r2SCAN meta-GGA run on Zr2WGe2Si4 (space group C222) finished: electron-phonon coupling constant λ = 0.280, electrons' mean free path at 300 K = 12.39 nm
mBEEF run on MgSc2Pd3 (space group P4/mmm), +1.2% uniaxial strain along [110] finished: energy relative to the unstrained cell = 1.049 meV/atom, uniaxial stress, positive in tension = 1.723 GPa
DFT (PBEsol) run on Ag2ScGaSSe3 (space group P1, #1) (remark: doubtful) finished: mean electron effective mass = 0.31 electron masses
r2SCAN meta-GGA run on Pt4Pd3Au5 (space group Cm, #8) finished: density of states within about 0.4 eV of the Fermi level = 0.820 states/eV per atom, highest zone-centre vibration of the computed cell = 193.4 cm⁻¹
DFT (PBEsol) run on tantalum arsenide (TaAs) (space group I4_1md, #109), under uniaxial strain of +1.5% in the [001] direction (remark: without LO-TO splitting) finished: highest zone-center phonon frequency = 257 cm⁻¹ [experiment: unstrained TaAs (non-centrosymmetric body-centred tetragonal, I41md): highest zone-centre phonon 260.9 cm⁻¹ (single crystal, 300 K, polarized Raman scattering)]
DFT (PBEsol) run on Cs4TlI4Cl (space group I4, #79), under uniaxial strain of +0.8% in the [100] direction finished: volume = 51 Å³ per atom
DFT-LDA run on NbWMo2Si8 (space group Pmmm, #47) finished: density of states within about 0.4 eV of the Fermi level = 0.230 states/eV per atom
MACE-MPA-0 (machine-learned potential) run on CaMgGa2Al (space group I-4m2, #119) finished: volume = 21 Å³ per atom
PET-OMAD-S (machine-learned potential) run on Sc4Cu3Ag (space group Im-3m, #229) finished: formation energy = -0.3 eV per atom
optB88-vdW run on ZnSb2Se (space group R3m) finished: formation energy = -0.2 eV per atom
DFT (PBEsol) run on NbMn4In (space group F-43m, #216) finished: volume = 13 Å³ per atom
optB86b-vdW run on FrRbTiCl6 (space group F-43m, #216) (remark: doubtful: it includes the strain energy of another functional's geometry) finished: formation energy = -2.0 eV per atom
HSE06 hybrid DFT run on In3AlN2SbP (space group Cm, #8) finished: formation energy = 0.0 eV per atom
SCAN+rVV10 run on Ru3Zn (space group P-6m2, #187), +1% equibiaxial strain in (10-10) finished: density of states within about 0.2 eV of the Fermi level = 0.517 states/eV per atom, mean Fermi velocity = 5.374 10⁵ m/s
r²SCAN+rVV10 run on BaAuZn3 (space group I4mm) finished: density of states within about 0.2 eV of the Fermi level = 0.542 states/eV per atom
HSE06 hybrid DFT run on α-ThSi2-type lanthanum digermanide (space group I4_1/amd, #141) finished: density of states within about 0.2 eV of the Fermi level = 0.284 states/eV per atom
DFT (PBEsol) run on Mg2AuCu (space group P4/mmm, #123) finished: bulk modulus = 86 GPa
MACE-MPA-0 (machine-learned potential) run on Y2GaAl (space group Fm-3m, #225) finished: volume = 24 Å³ per atom
DFT (PBEsol) run on pyrite-type palladium pernitride finished: lowest optical phonon at the zone centre (negative if imaginary) = 169.6 cm⁻¹
r²SCAN+D3(BJ)-ATM run on Cs2SeS2 (space group Cmc2_1, #36) finished: static dielectric constant = 7
DFT (PBEsol) run on Be4SO7 (space group F-43m) (remark: doubtful) finished: static dielectric constant = 10
rMGGAC run on SrAl (space group I4/mmm, #139), with the lattice vectors of BaAl finished: density of states within about 0.2 eV of the Fermi level = 0.603 states/eV per atom
SevenNet-l3i5 (machine-learned potential) run on B1 barium oxide, -2.4% equibiaxial strain in (001) finished: volume = 21 Å³ per atom
r²SCAN+D3(BJ) run on TaNbPt2S6Se2 (space group Cm, #8), -1.5% equibiaxial strain in (001) finished: volume = 19 Å³ per atom